Simulation summary

r2SCAN+rVV10 gives Fr3KPt2BiSb3(001) surface (space group Pm, no. 6) a specific surface energy of 0.2 J/m2. DFT (r2SCAN) gives BIBO (bismuth triborate) an incompressibility of 52 GPa. Experimentally, it has a bulk modulus of 38 GPa (high-pressure powder XRD). DFT (r2SCAN) predicts that ScPt4Al (space group I4/mmm, no. 139) has a net magnetic moment μ of 0.0 μB per atom. r2SCAN+rVV10 predicts that MgNiFeSnSe4 (space group P4mm, no. 99) has a volume per atom of 21 Å^3/atom.